Q: What does optPBE-vdW give for LaAuS2 in Pc?
A: The average volume per atom is 28.9 Å^3/atom.

Task: estimate the rev-vdW-DF2 result for In in R-3m, #166.
Answer: D(E) averaged from about 0.2 eV below to about 0.2 eV above E_F 0.492 states/eV per atom and average Fermi velocity 11.48 10⁵ m/s

Task: estimate the r2SCAN result for RhIrNi2Al4 in Pmm2.
Answer: average volume per atom 12.6 Å^3/atom

Q: What does PBEsol give for AlFe2B2 MAB phase (+2.4% biaxial strain in the (001) plane)?
A: The net magnetic moment μ is 0.42 Bohr magnetons per atom.
As measured, AlFe2B2 (Cmmm) has a net moment of 0.48 μB/atom (at 2 K, by magnetometry, on a single crystal).

Task: estimate the LDA result for InFeRh4Al2 in P4/mmm (remark: not the ground state).
Answer: net magnetic moment μ 0.51 Bohr magnetons per atom

Q: What does PET-MAD-S 1.6 (machine-learned potential) give for BiNa2RbHg3As in P3m1, #156?
A: The min. optical phonon freq. at Γ (imag. as negative) is 19.32 cm^-1.

Q: What does PBEsol give for full-Heusler GaMnCo2 (-1.6% uniaxial strain along [110])?
A: The M_orb for the most magnetic atomic species is 0.016 Bohr magnetons, the strain-induced change in total energy is 2.152 meV per atom and the uniaxial tensile stress (negative in compression) is -3.949 GPa.

Task: estimate the PBEsol result for PdNiPt8La2 in P6/mmm, #191 (+2% biaxial strain in the (10-10) plane).
Answer: average volume per atom 18.2 Å^3/atom

Q: What does r2SCAN give for Ru2TiTa in Pmma, #51 (+0.5% biaxial strain in the (010) plane)?
A: The D(E) averaged from about 0.2 eV below to about 0.2 eV above E_F is 0.574 states/eV per atom, the strain-induced change in total energy is 0.748 meV per atom and the ⟨σ_∥⟩ (tension positive) is 1.895 GPa.

Task: estimate the mBEEF result for InAu3Mg4 in R-3m, #166.
Answer: calculated bandgap energy 0.00 eV

Task: estimate the HSE06 result for ordered GaAs0.875Sb0.125 in I-42m, #121.
Answer: calculated minimum direct energy gap 1.151 eV

Task: estimate the rigid-ion Morse (force field) result for Zn2SiO4 in I-42d, #122 (at 2.5 GPa).
Answer: average volume per atom 11.1 Å^3/atom
Measurements on Zn2SiO4 (R-3) at ambient pressure find a volume of 12.52 Å³/atom (diffraction).